At the PET-MAD-S 1.6 (machine-learned potential) level, monoclinic GePt₃Si₃Ti [Pm, no. 6] (-2% uniaxial deformation along [010]) shows a volume of 15.5 Å³ per atom. At the DFT (r2SCAN) level, monoclinic H₂KNaS₂ [Pm, no. 6] (-1.5% equibiaxial strain in (001)) shows a volume of 20.0 Å³ per atom. At the MACE-MPA-0 (machine-learned potential) level, Ba2ScTaO6 [Pmm2] (+1.5% uniaxial strain along [100]) shows a volume of 14.6 Å³ per atom. At the MACE-MPA-0 (machine-learned potential) level, tetragonal HfO₆SnSr₂ [I4/m, no. 87] shows a volume of 13.8 Å³ per atom. According to PET-MAD-S 1.6 (machine-learned potential), tetragonal HfO₆Sr₂Ti [P4/mmm, no. 123] (+1% uniaxial deformation along [110]) has a volume of 13.0 Å³ per atom. At the vdW-DF-C09 level, triclinic AgAsCl₄ [P-1, no. 2] shows a volume of 22.7 Å³ per atom. According to optB88-vdW, PtNiTe2 [R3m] (+1.5% biaxial strain in the (0001) plane) has a volume of 22.4 Å³ per atom. At the PET-OMAD-S (machine-learned potential) level, soda niter (NNaO₃) (+0.75% equibiaxial strain in (0001)) shows a volume of 12.6 Å³ per atom. Measurements on unstrained NNaO3 (R-3c) find a volume of 12.48 Å³/atom (293 K, diffraction).